First-principles data

orthorhombic indium gallium nitride InGaN₂ in Pmn2₁ / HISS / calculated direct band gap: 2.272 eV; vs measured: In0.5Ga0.5N (alloy, wurtzite, P63mc): band gap = 1.75 eV (film, 295 K, optical absorption)